{"formula": "zinc-blende GaSb", "sg": "F-43m", "case": "at 3 GPa", "xc": "B3PW91", "computed smallest direct gap [eV]": 1.477, "observed": "GaSb (ZnS type, F-43m) at ambient pressure: band gap 0.7 eV (298 K)"}
{"formula": "wurtzite AlN", "sg": "P6_3mc, hexagonal", "case": "P = 8 GPa", "xc": "GW (G0W0@PBE)", "computed smallest direct gap [eV]": 6.170, "observed": "AlN (hexagonal, P63mc) at ambient pressure: band gap 6.0 eV"}
{"formula": "scandium indium nitride ScInN2", "sg": "P3m1, trigonal", "case": "(0001) biaxial strain, ε = +1.2%", "xc": "GW (G0W0@PBE)", "computed smallest direct gap [eV]": 2.180}
{"formula": "half-Heusler HfPtGe", "sg": "F-43m", "case": "+2.4% uniaxial strain along [001], other dimensions held", "xc": "HSE06@PBE", "computed smallest direct gap [eV]": 1.675}
{"formula": "ZnTe", "sg": "F-43m", "case": "+0.5% biaxial strain in the (111) plane", "xc": "RPBE", "computed smallest direct gap [eV]": 0.961, "observed": "unstrained ZnTe (F-43m): band gap 2.39 eV (2 K)"}
{"formula": "α-AlF3", "sg": "R-3c", "xc": "GLLB-SC", "computed smallest direct gap [eV]": 13.52, "observed": "band gap 11.0 eV (approximate value)"}
{"formula": "niobium iron antimonide NbFeSb", "sg": "F-43m, cubic", "case": "P = 12 GPa", "xc": "HSE06", "computed smallest direct gap [eV]": 2.148}
{"formula": "rhombohedral GaF3", "case": "at the lattice parameters of AlF3", "xc": "PBE", "computed smallest direct gap [eV]": 5.348, "observed": "unstrained GaF3 (rhombohedral, R-3c): band gap 9.6 eV"}